According to r²SCAN+rVV10, La4Ir2Te (lanthanum iridium telluride) [No. 166] has a magnetic moment of 0.0 μB per atom.
According to r²SCAN+rVV10, NaGd2O2 (sodium gadolinium oxide) [No. 139] has a shear modulus of 20 GPa and a Young's modulus of 49 GPa.
At the r²SCAN level, Ba4Cu7Sc2AlO6 [No. 44] shows a volume of 17 Å³ per atom.
At the HSE level, Cs2NaYH6 (cesium sodium yttrium hydride) [No. 225] shows a volume of 20 Å³ per atom.
According to r²SCAN0, Ca2Zr3O8 (calcium zirconium oxide) [No. 12] has a formation energy of -3.6 eV per atom.
At the r²SCAN level, Ho2ScHfRe6Os2 [No. 156] shows a shear modulus of 67 GPa and a Young's modulus of 185 GPa.
At the r²SCAN+D4 level, AlTa4Se9 [P3m1] shows a shear modulus of 13 GPa and a Young's modulus of 33 GPa.
According to r²SCAN+rVV10, BaNbBi intermetallic [No. 139] has a magnetic moment of 0.0 μB per atom.
According to r²SCAN+rVV10, BiPtTe [P213] has a volume of 25 Å³ per atom.
At the HSE level, ZnGa2SiAs4 [I-42m] shows a theoretical band gap of 1.7 eV.
At the r²SCAN+U level, a (113)-oriented surface of CuMg4O5 (copper magnesium oxide) [No. 12] shows a surface energy of 1.1 J/m².
According to G₀W₀@r²SCAN, before the exciton, Cs2Ba2SrO4 (cesium barium strontium oxide) [No. 164] has a theoretical band gap by G0W0, before the exciton of 3.06 eV.
According to HSE06 with spin-orbit coupling where it matters, at 300 K, SrMg2As2 [Pnma] has a density-of-states mass of the holes in HSE06 of 0.92 mₑ.
According to r²SCAN+U, at the ground state's structure, SrLaMgPN4 [No. 82] has an estimated depth of Ce³⁺'s 5d level below the conduction band of 0.24 eV.
According to r²SCAN+rVV10, a H_i center in Pb3BiTe4 (lead bismuth telluride) [No. 221] (remark: sensitive to the k-mesh) has a binding energy of one added H atom of -0.76 eV.
According to r²SCAN+rVV10, ordered Mg0.75Cd0.25S [No. 221] has a magnetic moment of 0.0 μB per atom.
According to HSE, rutile-type zinc difluoride has a formation energy of -2.5 eV per atom. As measured, it has a formation enthalpy of -764 kJ/mol (298 K, thermochemical tables).
At the HSEsol level, YBiSc2(BO3)4 [No. 1] shows a formation energy of -2.9 eV per atom.
According to r²SCAN, LiCa3YO5 (lithium calcium yttrium oxide) [No. 5] has a volume of 13 Å³ per atom.
At the r²SCAN+U level, FeTi2VO6 (iron titanium vanadium oxide) [No. 1] shows a density of 4.69 g/cm³ and an energy above competing phases of 23 meV/atom.
At the r²SCAN+U+rVV10 level, ferric molybdate [No. 2] shows a density of 3.98 g/cm³ and an energy above competing phases of 33 meV/atom.
According to r²SCAN+rVV10, ZnAl2SnP4 (zinc aluminum tin phosphide) [No. 82] has a magnetic moment of 0.0 μB per atom.
At the r²SCAN+U level, vanadyl molybdate [No. 12] shows a bulk modulus of 72 GPa.
According to r²SCAN+rVV10, the (001) surface of LiIn2AsTe2 [I-4m2] (against: TiO2) has a semilocal ionisation energy of 4.41 eV and a semilocal electron affinity of 3.40 eV.